GGA-PBE predicts that Pb2HfTiO6 in Amm2 has an average volume per atom of 14.0 Å^3/atom.
LAK predicts that fcc Pb has an average volume per atom of 34.9 Å^3/atom. In the lab, it shows a volume of 30.32 Å³/atom (diffraction).
GGA-PBE predicts that Cu2O (copper oxide) in #224 has an average volume per atom of 13.2 Å^3/atom. Experiment gives it a volume of 12.96 Å³/atom (diffraction).
GGA-PBEsol predicts that ordered Ti2Ta0.5Nb0.5Ru3 in #38 has an average volume per atom of 14.6 Å^3/atom.
GGA-PBE gives Zn2TeSe in P-4m2 an average volume per atom of 26.7 Å^3/atom.
GGA-PBE predicts that HgZnTeSe in P3m1 has an average volume per atom of 30.0 Å^3/atom.
r²SCAN predicts that InCl (indium chloride) in #63 has an average volume per atom of 29.5 Å^3/atom. Experiment gives InCl (P213) a volume of 29.56 Å³/atom (diffraction).
SCAN predicts that ordered CdSe0.75Te0.25 in #8 has an average volume per atom of 30.0 Å^3/atom.
GGA-PBEsol gives TaWTe4 (tantalum tungsten telluride) in #31 an average volume per atom of 25.1 Å^3/atom.
MACE-MPA-0+D3(BJ) (machine-learned potential) gives ordered BiI0.75Br0.25 in #8 an average volume per atom of 39.0 Å^3/atom.
CHGNet 0.3.0 (machine-learned potential) gives Sc2CSe in #166 an average volume per atom of 16.7 Å^3/atom.
r²SCAN gives ordered Ba0.5Sr0.5HfO3 in #123 an average volume per atom of 14.1 Å^3/atom.
r2SCAN+D3(BJ) predicts that S in #154 has an average volume per atom of 24.9 Å^3/atom. Measurements on S (Fddd) find a volume of 25.78 Å³/atom (diffraction).
GGA-PBEsol gives ordered Hg0.2Zn0.8Se0.2S0.4Te0.4 in #160 (remark: doubtful: the k-mesh, or the interpolation on it, may be too coarse) an average volume per atom of 24.6 Å^3/atom.
SevenNet-0+D3(BJ) (machine-learned potential) gives Ti4SnZrHf2O16 in #5 (remark: doubtful: it relaxed to a cell whose proportions differ from the given one's by over 8%) an average volume per atom of 10.6 Å^3/atom.
PET-MAD-S 1.6 (machine-learned potential) gives Al2Ga2NP3 in #6 an average volume per atom of 17.9 Å^3/atom.